Within LDA, KSnS₂ (R3̄m, No. 166) is found to have a volume of 24.3 Å³/atom. Experimentally, it has a volume of 24.89 Å³/atom (diffraction). Within MS1, Cr6AlP (Pm-3) is found to have a formation energy of -0.01 eV/atom. Ti6Al3C2N (P6322) (-0.75% biaxial strain in the (0001) plane) was studied in MGGAC, where its calculated band gap equals 0.00 eV. Within r2SCAN, ZrTaAg8 (C2/m) is found to have a volume of 17.6 Å³/atom. Within r2SCAN, GeTi₄S₇Se₃ (P3m1, No. 156) (remark: doubtful: it includes the strain energy of another functional's geometry) is found to have a formation energy of -1.20 eV/atom. Within MACE-MPA-0 (machine-learned potential), Rb2LiScH6 (Fm-3m) is found to have a shear modulus (Hill average) of 11.20 GPa, a Young's modulus (Hill average) of 29.37 GPa, a Poisson's ratio (Hill average) of 0.311, a longitudinal speed of sound in a polycrystal of 4.023 km/s, a transverse speed of sound in a polycrystal of 2.107 km/s and an elastic Debye temperature of 284.1 K. Zr2BP (Cmcm) was studied in r2SCAN, where its volume equals 16.5 Å³/atom. Within SevenNet-l3i5 (machine-learned potential), LaBi2 (Cmmm) is found to have a formation energy of -0.74 eV/atom. Within MVS, ZrS₂ (P6₃mc, No. 186) is found to have a calculated band gap of 1.47 eV. In the lab, ZrS2 (P-3m1) shows a band gap of 1.78 eV (single crystal, optical absorption). Sc4Fe (I4/m) was studied in PET-OMat-S (machine-learned potential) (remark: without LO-TO splitting), where its highest zone-center phonon frequency equals 245 cm-1. Within rMS-RPBEl, Au₃GaSbBi (P2₁/m, No. 11) (on the lattice of Au3InSbBi) is found to have a density of states within about 0.4 eV of the Fermi level of 0.383 states/eV per atom. In₃B₄N₆As (R3m, No. 160) was studied in PET-MAD-S 1.6 (machine-learned potential) (remark: without LO-TO splitting), where its highest zone-center phonon frequency equals 1255 cm-1. Within PBEsol, Sc2Al (P63/mmc) (+1% biaxial strain in the (10-10) plane) is found to have a calculated band gap of 0.00 eV. Within PBEsol+SOC, FePtNi₂ (P4/mmm, No. 123) is found to have a density of states within about 0.2 eV of the Fermi level of 0.914 states/eV per atom, a largest spin moment on one atom of 2.954 μB and a largest orbital moment on one atom, in size of 0.075 μB. Within r2SCAN, FeCu₂Au (R3̄m, No. 166) is found to have a formation energy of 0.16 eV/atom. Co4Pd3Ni (Immm) was studied in SevenNet-l3i5 (machine-learned potential) (remark: without LO-TO splitting), where its highest zone-center phonon frequency equals 263 cm-1. Within r2SCAN, NpCu₄Al₈ (I4/mmm, No. 139) (+1.5% biaxial strain in the (001) plane) is found to have a volume of 15.3 Å³/atom. Within LDA, MgGa₂Te₄ (Ama2, No. 40) (remark: doubtful: it includes the strain energy of another functional's geometry) is found to have a formation energy of -0.39 eV/atom. Within DD-r²SCANH, NaSO4 (P-1) is found to have a calculated smallest direct gap of 10.06 eV and a median energy of the optical transitions of 18.95 eV. Within r²SCAN+rVV10, C₁₄H₂₄N₂NiO₁₅P₄ (C2/c, No. 15) (at 2 GPa) (remark: without LO-TO splitting) is found to have a highest zone-center phonon frequency of 3368 cm-1. Within MS-B86bl, Ta₃Ni (Pm3̄n, No. 223) (on the lattice of Ta3Pd) is found to have a net magnetic moment of 0.00 μB/atom. CoPtCu₆ (P6̄m2, No. 187) (on the lattice of CoPtNi6) was studied in PBEsol, where its density of states within about 0.2 eV of the Fermi level equals 0.821 states/eV per atom, its spin polarisation near the Fermi level equals -56.57 %, its shear modulus (Hill average) equals 67.43 GPa, its Young's modulus (Hill average) equals 185.7 GPa, its elastic constant C11 equals 354.6 GPa and its elastic constant C12 equals 242.6 GPa. RuCo₂NiAl₂ (P3m1, No. 156) was studied in r2SCAN (remark: doubtful), where its formation energy equals -0.31 eV/atom. Within r2SCAN, Hf3NbRh12 (Im-3m) (at 2 GPa) is found to have a density of states within about 0.4 eV of the Fermi level of 0.754 states/eV per atom. Within rev-vdW-DF2, SnTaVS₆ (P312, No. 149) is found to have a net magnetic moment of 0.11 μB/atom. Within r2SCAN, AgCuPS₄ (I4̄, No. 82) is found to have a density of states within about 0.2 eV of the Fermi level of 0.666 states/eV per atom. Within r²SCANh+SOC, Sc₃Y₂Al₂N₇ (R3m, No. 160) is found to have a calculated smallest direct gap of 1.980 eV. Within HISS, LaIrSi₂ (Cmcm, No. 63) is found to have a calculated band gap of 0.00 eV. As measured, LaIrSi2 (Cmcm) has a band gap of 0 eV (oC16 (CeNiSi2 type), a metal, no gap). Within MS1, RuIrO₄ (Pmn2₁, No. 31) is found to have a formation energy of -0.92 eV/atom. K2NaLaF6 (I4/m) was studied in DD-PBE0, where its calculated smallest direct gap equals 11.75 eV. Within SevenNet-l3i5+D3(BJ) (machine-learned potential), rock-salt CdS (Fm-3m) (-1.5% biaxial strain in the (110) plane) is found to have a volume of 19.7 Å³/atom. In experiments on unstrained CdS (F-43m), the volume is 24.81 Å³/atom (diffraction). Within r²SCAN+D3(BJ), C₁₆H₄Cl₄Bi₄ (P1̄, No. 2) is found to have a density of states within about 0.4 eV of the Fermi level of 0.066 states/eV per atom.